Calculated properties

- tin monosulfide [I-4]: G0W0@r2SCAN (with r2SCAN's spin-orbit coupling added) calculated min. direct gap (G0W0, incl. SOC) 1.84 eV, calculated ΔE<sub>g</sub> (direct minus fundamental, SOC-corrected G0W0) 0.00 eV
- silver copper sulfide [Cmcm]: HSE06 calculated direct band gap 1.02 eV, calculated band gap with SOC 1.03 eV [experiment: AgCuS (room-temperature orthorhombic (beta), Cmc21): band gap = 0.9 eV (optical diffuse reflectance)]
- TaNbO<sub>5</sub> [Pnma]: r2SCAN E<sub>f</sub> -2.9 eV/atom
- Ba<sub>3</sub>V<sub>6</sub>O<sub>17</sub>(O<sub>2</sub>) [P1], gap: G0W0: the Bethe-Salpeter equation (on r2SCAN's bands) BSE-calculated electron–hole binding energy of the lowest-lying spin-singlet exciton 2.075 eV, splitting between the lowest singlet and the first non-dark singlet 1257 meV, exciton singlet–triplet splitting 158.0 meV
- HgInGaSe<sub>2</sub>S<sub>2</sub> [C2], start: r²SCAN: GW (G0W0@r2SCAN) calculated band gap 2.1 eV
- Ba<sub>9</sub>(AsO<sub>5</sub>)(AsO<sub>4</sub>)<sub>5</sub> [P1]: r2SCAN+rVV10 G-modulus 38 GPa, Young's modulus of elasticity 98 GPa
- Sn<sub>3</sub>GeO<sub>8</sub> [Cmmm]: an optimally tuned hybrid (PBE-based) tuned fraction of short-range exact exchange 25.5 %, spatial spread of the Wannier orbital on which the hybrid functional is tuned 0.83 Å²
- Zr<sub>4</sub>W<sub>3</sub>Re<sub>5</sub> [R-3m], (10-10) face: r2SCAN surface energy per unit area 3.1 J/m2
- Gd2Mo3O12 [Pba2]: HSE06 calculated band gap 5.1 eV
- Ta<sub>3</sub>GaC<sub>2</sub> [P6<sub>3</sub>/mmc], (0001) face: r2SCAN r2SCAN molecular adsorption energy of H<sub>2</sub>O -0.76 eV
- niobium oxyphosphate [P4/n], (001) face: r2SCAN+rVV10 E<sub>vac</sub> − E<sub>VBM</sub> 9.2 eV
- Cs<sub>2</sub>Rb<sub>2</sub>BaSrTh<sub>2</sub>O<sub>8</sub> [Pma2], carriers: holes: HSE06 with spin-orbit coupling where it matters, at 300 K hole density-of-states effective mass (HSE06) 3.32 m_0
- Ca15Sn16RuO48 [R3]: B3LYP calculated band gap 2.6 eV
- Se<sub>4</sub>S [C2]: r2SCAN theoretical density 4.00 g/cm³, formation energy with respect to competing phases 13 meV per atom, cohesive energy per atom 2.60 eV/atom
- SrMg2N2 [Pnma], (001) surface: r2SCAN r2SCAN molecular adsorption energy of H<sub>2</sub> -0.05 eV
- HgMoTe<sub>2</sub> [P6<sub>3</sub>/mmc]: G0W0 with spin-orbit coupling calculated band gap 1.0 eV